Simulation summary

Formula; Space group; Case; Functional; Volume [Å³/atom]; measured
monoclinic Ge₆SSeTe₄; Cm; -; PBEsol; 27.7; -
rhombohedral SrIn; R-3m; started as R-3m; HSE06; 37.0; -
YGa; Cmcm; -; PBEsol; 23.2; volume = 23.79 Å³/atom (diffraction)
rhombohedral AsRhF₆; R-3; -; PBEsol; 13.3; -